1. Ba2SrTi3O9 in P-3m1: MACE-MPA-0+D3(BJ) (machine-learned potential) (remark: without LO-TO splitting) highest zone-center phonon 766 cm-1
2. HfZrO4 in No. 115, +1.6% (001) biaxial strain: LDA strain normal to the (001) plane -0.647 %
3. rutile GeO2, +1% (100) biaxial strain: MACE-MPA-0 (machine-learned potential) energy relative to the unstrained cell 2.273 meV/atom, mean in-plane stress, positive in tension 3.741 GPa
4. Ga2PAs in No. 156, -2% (10-10) biaxial strain: PBEsol lattice constant c 6.317 Å, density 4.915 g/cm³, mean distance to the nearest neighbour 2.354 Å, shortest distance from Ga to its first shell of neighbours 2.332 Å, longest distance from Ga to its first shell of neighbours 2.419 Å, strain normal to the (10-10) plane 1.185 %
5. Mo2S3Te in No. 156: rVV10 volume 20.3 Å³/atom
6. W3MoS8 in No. 187, [1-100] axis strained uniaxially by +1%: LDA theoretical band gap 0.74 eV [measured: Mo0.25W0.75S2 (alloy, P63/mmc): optical gap = 1.9 eV (1 layer, reflectance contrast at room temperature)]
7. Pb5STe4 in No. 139: PBE theoretical band gap 0.35 eV
8. Ta2O5 in No. 8, under +4.5% shear between [010] and [001]: PBEsol electron effective mass 2.72 m_e
9. Cu3CoF6 in No. 14: PBE+U lattice constant a 5.364 Å, lattice constant b 5.089 Å, lattice constant c 10.44 Å, β of the conventional cell 117.2 °
10. ZrPtS2Se2, sheet, +4.5% uniaxial strain along a shortest lattice vector: MS2 hole mass (harmonic mean over directions) 0.542 m_e, energy relative to the unstrained cell 17.23 meV/atom, uniaxial stress, positive in tension 3.402 N/m
11. La4LuSc3O12 in No. 2, [001] axis strained uniaxially by +1%: r2SCAN energy relative to the unstrained cell 0.658 meV/atom, uniaxial stress, positive in tension 1.833 GPa
12. AgMnO2 in No. 166: PBE magnetic moment 0.59 μB/atom